First-principles data

Experimentally, undoped Ag2O (Pn-3m) has a band gap of 1.2 eV (300 K). A neutral O vacancy in silver oxide (Ag<sub>2</sub>O) (space group P4<sub>2</sub>/nnm, no. 134) (+1.5% biaxial strain in the (001) plane, 24-atom supercell) was studied in PBE0, where its computed widest gap near the Fermi level equals 2.677 eV and its computed gap between filled and empty levels equals 2.677 eV. In the lab, undoped CsCl (Pm-3m) shows a band gap of 8.3 eV. A substitutional Ba impurity at the Cs site in B2 cesium chloride (with 25% barium) was studied in DFT-LDA, where its computed widest gap near the Fermi level equals 4.261 eV and its computed gap between filled and empty levels equals 0.000 eV. Measurements on undoped Ga2PAs (alloy, F-43m) find a band gap of 2.0 eV (300 K). Within DFT-LDA, a neutral Ga vacancy (next to 4 P) in Ga2PAs (space group R3m) (32-atom cell) is found to have a computed widest gap near the Fermi level of 0.850 eV and a computed gap between filled and empty levels of 0.000 eV. When W0.5Mo0.5SSe (alloy, P63/mmc) is measured, the optical gap is 1.74 eV (nanostructure, UV-Vis absorbance). A substitutional Cl impurity at the Se site (site 1 of 4) in ordered W<sub>0.5</sub>Mo<sub>0.5</sub>SSe (space group Pm, no. 6) (with 12.5% chlorine) was studied in PBE+D3(BJ), where its computed widest gap near the Fermi level equals 0.622 eV and its computed gap between filled and empty levels equals 0.000 eV. A substitutional Ga impurity at the Si site in ordered Ge<sub>0.5</sub>Si<sub>0.5</sub>O<sub>2</sub> (space group Pc, no. 7) (on 1 of 4 sublattice sites) was studied in DFT (PBE), where its computed widest gap near the Fermi level equals 4.455 eV and its computed gap between filled and empty levels equals 0.000 eV. Within RPBE, a neutral Mg vacancy (5-fold site) in ordered Mg<sub>2</sub>Sn<sub>0.5</sub>Si<sub>0.5</sub>O<sub>4</sub> (space group P2/m, no. 10) (28 atoms per supercell) is found to have a computed widest gap near the Fermi level of 3.014 eV and a computed gap between filled and empty levels of 0.028 eV. A substitutional Mg impurity at the Bi site in a sheet of BiSbSeTe<sub>2</sub> (on 1 of 4 sublattice sites) was studied in PBE+D3(BJ), where its computed widest gap near the Fermi level equals 0.792 eV and its computed gap between filled and empty levels equals 0.000 eV. Within DFT (PBEsol), a neutral S-on-Mo antisite (next to 6 Se) in W2Mo3S3Se7 (space group Cm) (30-atom cell) is found to have a computed widest gap near the Fermi level of 0.265 eV and a computed gap between filled and empty levels of 0.154 eV. Experiment gives undoped CdAs2 (tetragonal, I4122) a band gap of 1.0 eV. A neutral H interstitial in CdAs2 (space group I4122) (24-atom cell) was studied in r²SCAN+rVV10, where its computed widest gap near the Fermi level equals 0.644 eV and its computed gap between filled and empty levels equals 0.000 eV. Within MS2, InGa<sub>2</sub>P<sub>3</sub> (space group P3m1, no. 156) is found to have a computed widest gap near the Fermi level of 1.468 eV and a computed gap between filled and empty levels of 1.468 eV. A substitutional N impurity at the O site (site 3 of 3) in alpha-cadmium sulfate (space group Pmn2<sub>1</sub>, no. 31) (on 1 of 16 sublattice sites) was studied in hybrid DFT (HSE06) (remark: doubtful), where its computed widest gap near the Fermi level equals 2.612 eV. Within DFT (PBE), ordered MoS<sub>0.5</sub>Se<sub>1.5</sub> (space group P3m1, no. 156) is found to have a computed widest gap near the Fermi level of 0.781 eV and a computed gap between filled and empty levels of 0.781 eV. A neutral N vacancy (site 1 of 6) in AlIn<sub>5</sub>N<sub>6</sub> (space group P3m1, no. 156) (36 atoms per supercell) was studied in RPBE, where its computed widest gap near the Fermi level equals 0.306 eV and its computed gap between filled and empty levels equals 0.000 eV. A substitutional Sn impurity at the Sb site in antimony tribromide (SbBr<sub>3</sub>) (space group R-3, no. 148) (on 1 of 8 sublattice sites) was studied in HSE06@PBE, where its computed widest gap near the Fermi level equals 1.825 eV, its computed gap between filled and empty levels equals 0.851 eV, its net spin moment of the cell equals 1 μB and its largest spin moment on one atom equals 0.213 μB. When undoped CdTeMoO6 (tetragonal, P-421m) is measured, the band gap is 3.59 eV. Within HSE06@PBE, a substitutional Zn impurity at the Cd site in CdTeMoO<sub>6</sub> (space group P-42<sub>1</sub>m, no. 113) (on 1 of 4 sublattice sites) is found to have a computed widest gap near the Fermi level of 4.478 eV and a computed gap between filled and empty levels of 4.478 eV. Experiment gives undoped InP (zincblende, F-43m) a band gap of 1.42 eV (direct). Within hybrid DFT (HSE06), a neutral P vacancy in zinc-blende InP (space group F-43m) (32-atom cell) is found to have a computed widest gap near the Fermi level of 1.256 eV, a computed gap between filled and empty levels of 0.000 eV, a net spin moment of the cell of 1 μB and a largest spin moment on one atom of 0.023 μB.